Mg2Pb (space group Fm-3m) (+0.75% biaxial strain in the (001) plane) was studied in DFT (LDA) (remark: doubtful: the k-mesh, or the interpolation on it, may be too coarse), where its density of states within about 0.2 eV of the Fermi level equals 0.120 states/eV per atom. BaCu3O4 (space group Cmmm) (+3% biaxial strain in the (001) plane) was studied in DFT-PBE, where its volume equals 16 Å³/atom. Experimentally, unstrained BaCu3O4 (Cmmm) has a volume of 14.97 Å³/atom (diffraction). Within DFT (LDA), ordered Mg₀.₅Zn₀.₅O (space group Pmn2₁, no. 31) is found to have a volume of 12 Å³/atom. wurtzite AlSb (+0.8% biaxial strain in the (0001) plane) was studied in DFT-PBE, where its volume equals 30 Å³/atom. When unstrained AlSb (F-43m) is measured, the volume is 28.86 Å³/atom (diffraction). ZrMoSi₂ (space group Pmm2, no. 25) was studied in SevenNet-l3i5 (machine-learned potential) (remark: doubtful: it relaxed to a cell whose proportions differ from the given one's by over 8%), where its formation energy equals -0.5 eV/atom. BaSrRuTiO₆ (space group P4₂/mmc, no. 131) was studied in DFT-PBE, where its volume equals 13 Å³/atom. W₂Mo₂S₅Se₃ (space group P3m1, no. 156) (+3.6% biaxial strain in the (0001) plane) was studied in rVV10, where its volume equals 21 Å³/atom. Within SevenNet-l3i5 (machine-learned potential), cotunnite (PbCl2) (space group Pnma) (+1.6% uniaxial strain along [100]) is found to have an energy relative to the unstrained cell of 0.427 meV/atom and a uniaxial stress, positive in tension of 0.299 GPa. rock-salt NbC (space group Fm-3m) was studied in DFT-PBE, where its density equals 7.736 g/cm³, its mean distance to the nearest neighbour equals 2.241 Å, its lattice constant a equals 4.483 Å and its mean distance from the Nb site to its 6 nearest neighbours equals 2.241 Å. Measurements on it find a density of 7.8 g/cm³ (fcc, pyrolytic deposit) and a = 4.471 Å (NaCl type, powder, 301 K, X-ray diffraction). Within DFT (LDA), ZnGeN₂ (space group Ima2, no. 46) is found to have a density of states within about 0.2 eV of the Fermi level of 0.025 states/eV per atom. MgScS₂I (space group I-4m2, no. 119) (+1.5% biaxial strain in the (001) plane) was studied in PBE0, where its calculated smallest direct gap equals 3.869 eV. Within PBE0@PBE, LiO4I (space group I41/a) is found to have a calculated band gap of 4.9 eV. Within DFT-PBEsol, wurtzite GaAs (space group P6₃mc, no. 186) (remark: without LO-TO splitting) is found to have a highest zone-center phonon frequency of 263 cm-1. Measurements on GaAs (P63mc) find a highest zone-centre phonon of 267 cm⁻¹ (nanostructure, Raman scattering at room temperature). V₆RuGe (space group Pm-3, no. 200) was studied in AM05, where its formation energy equals -0.3 eV/atom. zircon-type HfSiO₄ was studied in DFT-PBEsol, where its lowest optical phonon at the zone centre (negative if imaginary) equals 135.6 cm⁻¹, its mean electronic relative permittivity equals 3.969, its long-wavelength refractive index (mean over directions) equals 1.992 and its birefringence (extraordinary less ordinary index) equals 0.058. In experiments on HfSiO4 (phase not stated), the electronic permittivity is 3.8. NaInW₂O₈ (space group P2, no. 3) (on the lattice of CuInW2O8) was studied in hybrid DFT (HSE06), where its calculated smallest direct gap equals 4.649 eV. Within DFT (LDA), MnNi2Sb (space group P63/mmc) is found to have a net magnetic moment of 1.0 μB/atom. When MnNi2Sb (Fm-3m) is measured, the saturation moment per atom is 0.825 μB. β-Ge₃N₄ was studied in DFT (LDA), where its density equals 5.302 g/cm³, its mean distance to the nearest neighbour equals 1.831 Å, its lattice constant a equals 8.029 Å, its lattice constant c equals 3.073 Å and its shortest distance from Ge to another atom equals 1.829 Å. As measured, it has a = 8.032 Å (powder diffraction). As measured, Ge3N4 (hexagonal) has a density of 5.25 g/cm³ (powder, 298 K). Within BLYP, ZrRuN₂ (space group R-3m, no. 166) is found to have a lowest optical phonon at the zone centre (negative if imaginary) of -56.10 cm⁻¹. hexagonal BN (+1.5% biaxial strain in the (0001) plane, other dimensions held) was studied in GFN1-xTB (tight binding), where its lowest optical phonon at the zone centre (negative if imaginary) equals 18.25 cm⁻¹. ordered Sn₀.₂₅Si₀.₇₅C (space group P-43m, no. 215) (+1% biaxial strain in the (111) plane) was studied in GFN1-xTB (tight binding), where its calculated smallest direct gap equals 2.051 eV. MgCdCu4Si2Se8 (space group Pm) (-1% biaxial strain in the (001) plane) was studied in DFT-PBEsol, where its mean electron effective mass equals 0.10 m_e. A 2D sheet of As₂Se₃ (-1.2% uniaxial strain in its plane, at right angles to a shortest lattice vector) was studied in DFT-PBE, where its lattice constant a equals 3.782 Å, its lattice constant b equals 9.591 Å, its mean distance to the nearest neighbour equals 2.520 Å, its height between the outermost atoms equals 5.823 Å, its shortest distance from Se to its first shell of neighbours equals 2.439 Å and its longest distance from Se to its first shell of neighbours equals 2.829 Å. Within DFT-PBEsol, kesterite-type Cu₂ZnSnSe₄ (-1.5% biaxial strain in the (001) plane) is found to have an energy relative to the unstrained cell of 2.452 meV/atom. Al₃N₂P (space group P3m1, no. 156) was studied in RPBE, where its volume equals 14 Å³/atom. Within GW (G0W0@PBE), ordered Ga₀.₂₅Al₀.₇₅N (space group P-4m2, no. 115) is found to have a calculated band gap of 4.6 eV. As measured, Ga0.25Al0.75N (alloy, wurtzite, P63mc) has a band gap of 5.25 eV (film, 300 K, deep-UV photoluminescence). Within DFT (LDA), MnZnO₃ (space group R32, no. 155) (-3% biaxial strain in the (0001) plane) is found to have a net magnetic moment of 0.0 μB/atom. Ge₂SiN₄ (space group P2₁/m, no. 11) (+1.6% biaxial strain in the (001) plane) was studied in PET-OMAD-S+D3(BJ) (machine-learned potential), where its volume equals 12 Å³/atom. Within DFT-PBE, ScIn₂GaN₄ (space group P3m1, no. 156) is found to have a formation energy of -0.4 eV/atom. marcasite-type RuP₂ (space group Pnnm, no. 58) (+3% uniaxial strain along [100]) was studied in DFT (LDA) (remark: doubtful: the gap is so narrow that the bands may be inverted), where its hole mass (harmonic mean over directions) equals 0.245 m_e. VMnNiSi (space group F-43m, no. 216) (at 16 GPa) was studied in DFT-PBE, where its mean Fermi velocity equals 1.740 10⁵ m/s, its spin polarisation near the Fermi level equals 14.52 % and its largest spin moment on one atom equals 0.626 μB. Within MACE-MPA-0 (machine-learned potential), Hf₂ZrSiO₈ (space group Cmm2, no. 35) is found to have a volume of 12 Å³/atom.